DFT (PBEsol) run on orthorhombic strontium hafnate (Pnma, orthorhombic) finished: calculated largest energy gap near the Fermi level = 4.183 eV, calculated energy separation between the highest filled and lowest empty states = 4.183 eV [measured: SrHfO3 (Pnma): band gap = 6.1 eV (film, spectroscopic ellipsometry)]
HSE03 run on MoAsF (R3m, rhombohedral), freestanding sheet, 3-layer slab (remark: doubtful) finished: EA = 5.33 eV